Calculated properties

## Ta2WMo2 in I4mm, (001) in-plane biaxial strain of +1.5%
EAM (force field) results
strain energy: 8.229 meV per atom
avg. in-plane stress (+ = tension): 5.245 GPa

## BiTe in P-3m1, (0001) in-plane biaxial strain of +1.6%
PET-MAD-S 1.6+D3(BJ) (machine-learned potential) results
strain energy: 2.557 meV per atom
avg. in-plane stress (+ = tension): 0.703 GPa

## WMoP2I2 in P-6m2, on the lattice of WMoAs2I2
rev-vdW-DF2 results
average nearest-neighbour interatomic distance: 2.640 Å
⟨d⟩ from the P site to its 3 NNs: 2.454 Å

## rutile SnO2 in P4_2/mnm
SevenNet-0 (machine-learned potential) results
volume: 12.6 Å³/atom
experiment: volume = 11.92 Å³/atom (diffraction)

## Cd3Zn2S5 in R3m, uniaxial strain ε = +1% along [11-20]
PBE results
lattice parameter c: 49.99 Å
ρ_calc: 4.395 g/cm^3
average nearest-neighbour interatomic distance: 2.452 Å
shortest Zn–X distance (X in the first shell): 2.348 Å
longest Zn–neighbour distance in the first coordination sphere: 2.448 Å
average lateral strain: -0.320 %

## Li4CuF5 in I4/mmm
PBEsol results
density of states within about 0.2 eV of the Fermi energy: 0.075 states/eV per atom
Hill-averaged shear modulus G_H: 20.52 GPa
E_VRH: 55.63 GPa
c11: 132.6 GPa
c12: 65.55 GPa
c13: 46.29 GPa

## HfSSe in P3m1
PBE+D3(BJ) results
cell parameter a: 3.655 Å
lattice parameter c: 5.926 Å
ρ_calc: 7.013 g/cm^3
average nearest-neighbour interatomic distance: 2.579 Å

## V3S4Se2 in P-3m1
PBE+D3(BJ) results
spin polarisation in the vicinity of the Fermi level: 0.30 %
maximum atom-resolved spin moment: 0.407 μB

## zinc-blende CdTe in F-43m, -3% biaxial strain in the (001) plane, other dimensions held
PBEsol results
strain energy: 19.58 meV per atom
avg. in-plane stress (+ = tension): -3.073 GPa

## MoCrSb4 in P2/m, (001) in-plane biaxial strain of -0.5%
PBEsol results
cell parameter a: 6.043 Å
b: 3.204 Å
lattice parameter c: 6.922 Å
ρ_calc: 7.867 g/cm^3
average nearest-neighbour interatomic distance: 2.678 Å
shortest Cr–X distance (X in the first shell): 2.667 Å

## Ho3Co4P4 in Immm
PBE results
volume: 14.7 Å³/atom

## HfZrGeO6 in P3m1
PBEsol results
electron effective mass m*: 1.05 m_0

## ZrMnSn2 in Pmm2, ↑↓↑↓ spin stacking of (100) planes
PBEsol results
density of states within about 0.4 eV of the Fermi energy: 0.814 states/eV per atom
maximum atom-resolved spin moment: 3.238 μB
total energy relative to the ferromagnetically initialized calculation: 52.12 meV per Mn atom

## TiCu2Al in P4/mmm
PBE results
bulk modulus B: 125 GPa

## ScGaN2 in P-4m2, +4.5% [100] uniaxial strain, lateral dimensions fixed
GW (G0W0 from PBEsol) results
calculated band gap E_g: 2.60 eV

## 15R-SiC in R3m, +1% uniaxial strain along [0001], other dimensions held
PBEsol results
electron effective mass m*: 0.35 m_0
experiment: unstrained SiC (15R, R3m): electron mass = 1 m_e

## Mg3Pb2SiCl18, atomically thin sheet
r²SCAN results
E_vac − E_CBM: 6.27 eV

## PbZnSe2 in P3m1
LDA results
electron effective mass m*: 0.34 m_0

## SnSi3 in P3m1, uniaxial strain ε = -0.8% along [11-20]
PET-OMAD-S (machine-learned potential) results
remark: without LO-TO splitting
highest Γ-point phonon frequency: 447 cm⁻¹

## InAlAsSb in P3m1, on the lattice of GaAlAsSb
PBE results
average nearest-neighbour interatomic distance: 2.549 Å
⟨d⟩ from the In site to its 4 NNs: 2.666 Å

## ZrWSi2 in Pmmm, at 6 GPa
r²SCAN results
longest Si–neighbour distance in the first coordination sphere: 2.996 Å
(V − V_0)/V_0: -3.399 %

## double perovskite Cs2AgInBr6 in Fm-3m, at 6 GPa
PBEsol results
volume: 28.2 Å³/atom

## TaOTe in Pmn2_1
PBE results
volume: 18.4 Å³/atom

## Li2VF6 in P4_2/mnm
PBEsol results
volume: 10.4 Å³/atom